Simulation summary

We ran r²SCAN+rVV10 on the (10-3) Bi3 Se6 Te1 surface (P21/m) and found that its surface energy σ is 0.25 J/m^2.
We ran r²SCAN+rVV10 on Ba1 Sb2 (P21/m) and found that its enthalpy of formation is -0.90 eV per atom.
When the (130) surface of CrB-type HfAl (Cmcm) is calculated with DFT-PBEsol, the electron work function is 4.22 eV.
We ran DFT (r2SCAN) on Cu1 S3 Sr1 Y1 (Pnma) and found that its cell volume per atom is 21.8 Å3/atom.
When the (210) facet of ZnIn2O4 (zinc indate) (P4122) is calculated with DFT (r2SCAN), the surface energy σ is 1.19 J/m^2.
We ran DFT (r2SCAN) on the (110) tetragonal dimanganese boride surface (I4/mcm) and found that its H2O adsorption energy ΔE_ads in the molecular state from r2SCAN is -0.71 eV.
When Cu1 Ga2 Rh1 (Cmme) is calculated with DFT (r2SCAN), the bulk modulus K is 168 GPa.
We ran r²SCAN+rVV10 on Au1 Cs1 S3 Sn1 (C2/m) and found that its enthalpy of formation is -0.74 eV per atom.
We ran DFT (r2SCAN) on ZnTiN2 (zinc titanium nitride) (R-3m) and found that its cell volume per atom is 9.8 Å3/atom.
We ran r²SCAN+rVV10 on Ag1 Al1 Na2 P2 (Ibam) and found that its net magnetic moment μ is 0.00 μB per atom.
We ran DFT (r2SCAN) on Zn3Te2Se (Imm2) and found that its cell volume per atom is 26.5 Å3/atom.
When Ag1 O6 Ta1 W1 (R3) is calculated with DFT (r2SCAN), the calculated density is 8.14 g/cc, the formation energy with respect to competing phases is 26 meV per atom and the atomisation energy per atom is 6.23 eV per atom.
When hexagonal InGaO3 (P63/mmc) is calculated with hybrid DFT (HSE06), the cell volume per atom is 11.5 Å3/atom. As measured, it has a volume of 11.42 Å³/atom (diffraction).
When Sr3SiO (Pnma) is calculated with hybrid DFT (HSE06), the net magnetic moment μ is 0.00 μB per atom.
We ran DFT (r2SCAN) on O13 Pt4 Tl4 (F-43m) (nonmagnetic calculation) and found that its enthalpy of formation is -0.79 eV per atom.
We ran r²SCAN+rVV10 on ordered Mg0.5Hg0.5Se (I-42d) and found that its calculated density is 5.79 g/cc, its formation energy with respect to competing phases is 36 meV per atom and its atomisation energy per atom is 2.82 eV per atom.
When Cu1 Te2 Y1 (P3m1) is calculated with DFT (r2SCAN), the cell volume per atom is 28.2 Å3/atom.
We ran DFT (r2SCAN) on In1 O6 Ru2 (P-3m1) and found that its enthalpy of formation is -1.23 eV per atom.
We ran DFT (r2SCAN) on β-gallium oxide and found that its net magnetic moment μ is 0.00 μB per atom.
When vacancy-ordered double perovskite K2TiCl6 (Fm-3m) is calculated with r²SCAN+rVV10, the calculated density is 2.48 g/cc, the formation energy with respect to competing phases is -80 meV per atom and the atomisation energy per atom is 3.78 eV per atom. In experiments on it, the density is 2.4 g/cm³ (298 K).
We ran DFT (r2SCAN) on mullite-type YMn2O5 and found that its bulk modulus K is 180 GPa.
We ran DFT (r2SCAN) on Cu4O(PO4)2 (P-1) and found that its enthalpy of formation is -1.54 eV per atom.
We ran DFT (r2SCAN) on Ag1 Al2 Na1 Se4 (I-4) and found that its enthalpy of formation is -0.98 eV per atom.
We ran DFT (r2SCAN) on α-cobalt sulfate and found that its cell volume per atom is 11.1 Å3/atom. Experiment gives CoSO4 (Pnma) a volume of 11.45 Å³/atom (diffraction).